DFT results

monoclinic ZrHfS₃Te (#8), biaxially strained by +1.5% in the (100) plane | HSE06+D3(BJ) | calculated smallest direct gap: 0.680 eV | energy relative to the unstrained cell: 4.805 meV/atom | mean in-plane stress, positive in tension: 2.137 GPa
orthorhombic CdAg₂SiSe₂Te₂ (#42) | HISS | calculated smallest direct gap: 1.343 eV
trigonal Ag₂BaSe₂ (#164) | DFT (PBEsol) | calculated smallest direct gap: 0.552 eV
Cd3BeSe4 (R3m) | HSE12s | calculated smallest direct gap: 1.884 eV
monoclinic Al₂In₂N₃P (#8), +1% strain applied along the [001] axis | HSE03 | calculated smallest direct gap: 0.334 eV | energy relative to the unstrained cell: 0.813 meV/atom | uniaxial stress, positive in tension: 1.776 GPa
orthorhombic GaInB₂P₄ (#38) | HSE06 hybrid DFT | calculated smallest direct gap: 1.102 eV
monoclinic Bi₂S₃ (#11), in the unit cell of Bi₂Se₃ | HSE06 hybrid DFT | calculated smallest direct gap: 1.942 eV [measured: Bi2S3 (Pnma): smallest direct gap = 1.7 eV (electrodeposited film)]
tetragonal ScInN₂ (#122) | GW (G0W0 from r2SCAN) | calculated smallest direct gap: 3.143 eV
tetragonal CdMgS₂ (#115) | AM05 | calculated smallest direct gap: 2.175 eV
orthorhombic VInO₄, [010]–[001] shear strain: +2.25% | rVV10 | calculated smallest direct gap: 3.210 eV
rhombohedral Al₄ZnSb₄S (#160), [0001]–[1-100] shear strain: +2.25% | DFT (PBEsol) | calculated smallest direct gap: 0.293 eV
GeSi5 (I-4m2), -2.4% uniaxial strain along [001], other dimensions held | HSE06 hybrid DFT | calculated smallest direct gap: 0.902 eV
B-Ta₂O₅, biaxially strained by -1% in the (001) plane | HISS | calculated smallest direct gap: 5.859 eV [measured: unstrained Ta2O5 (Amm2): band gap = 4.0 eV (powder, diffuse reflectance)]
tetragonal Al₂GaN₃ (#129) | DD-RSH-CAM | calculated smallest direct gap: 4.474 eV [measured: Al2GaN3 (alloy, P63mc): band gap = 4.87 eV (film, optical transmittance and reflectance)]
Rb3SbTe3 (R3m), on the lattice of Cs3SbTe3 | evGW0@PBEsol | calculated smallest direct gap: 2.404 eV
monoclinic Ag₂B₂SeTe₃ (#5), biaxially strained by -1.5% in the (001) plane | MVS | calculated smallest direct gap: 1.539 eV